ordered In0.4Ga0.4Al0.2As (space group R3m, No. 160), +0.5% uniaxial strain along [11-20] by PET-OMat-S (machine-learned potential) → atomic volume 26.1 Å3/atom
Hf2ZrS6 (space group R-3, No. 148), +2% biaxial strain in the (0001) plane by vdW-DF-cx → atomic volume 22.2 Å3/atom
L10 iron palladium (space group P4/mmm, No. 123) by LAK → atomic volume 14.6 Å3/atom
TiC (space group P63mc) by DFT-r2SCAN → atomic volume 11.9 Å3/atom [measured: TiC (Fm-3m): volume = 10.13 Å³/atom (diffraction)]